First-principles data

crystal; space group; case; functional; remark; bulk elastic modulus [GPa]; lab value
RbH₈GaN₄; P4/n; -; SevenNet-l3i5+D3(BJ) (machine-learned potential); -; 14; -
HgTe; P3₂21; -; DFT (LDA); doubtful: it relaxed to a cell whose proportions differ from the given one's by over 8%; 4; HgTe (zincblende, F-43m): bulk modulus 44 GPa
In₂GaAl₃N₆; P3m1; -; PET-OMAD-S+D3(BJ) (machine-learned potential); -; 232; -
Cd2SSe; P3m1; -; DFT (LDA); -; 68; -
Y₂OSe₂; Pnma; -; MACE-MPA-0+D3(BJ) (machine-learned potential); -; 67; -
antiperovskite Ca₃PbO; -; -; DFT-PBEsol; -; 57; -
ordered AlAs₀.₅Sb₀.₅; P4̄m2; cell parameters taken from Ga₂AsSb; PBEsol+D3(BJ)+SOC; -; 71; -
BeZnS2; P3m1; -; DFT-PBE; -; 78; -
AuCu3-type YIn₃; Pm3̄m; -; DFT (r2SCAN); -; 60; -
Zr₁₀AlGaSb₆; P3̄1m; -; PET-MAD-S 1.6 (machine-learned potential); -; 102; -
open-framework Si (Si24); Cmcm; -; DFT (LDA); -; 84; bulk modulus 91 GPa (powder, synchrotron X-ray diffraction in a diamond anvil cell)
HfOS; P2₁3; -; PET-OMat-S+D3(BJ) (machine-learned potential); -; 147; -
La₆AlSb; P4/mmm; -; PET-OMat-S (machine-learned potential); -; 41; -
ordered Sn₀.₁₂₅Si₀.₈₇₅C; P3m1; -; MACE-MPA-0 (machine-learned potential); -; 204; -
TiS₂; P3̄m1; -; PBE+D3(BJ); -; 48; bulk modulus 45.9 GPa (by x-ray diffraction under pressure)
PbSiS₄; P4̄m2; -; r2SCAN+rVV10; -; 32; -
CaRhO₂S; P4/mmm; -; MACE-MPA-0 (machine-learned potential); -; 84; -
C₇Si; P3m1; -; DFT-PBE; -; 333; -
NaAlGe; F4̄3m; -; DFT (LDA); -; 52; -
LiCd; Pm3̄m; P = 1 GPa; DFT (r2SCAN); -; 38; -
CdZn3S4; P3m1; -; DFT-PBEsol; -; 72; -
LiNi₃Cu₃Ga; Amm2; -; MACE-MPA-0 (machine-learned potential); -; 120; -
Nb₂GeC; P3m1; -; SevenNet-l3i5 (machine-learned potential); -; 115; -
PbGa2H2; P-3m1; -; DFT-PBEsol; -; 53; -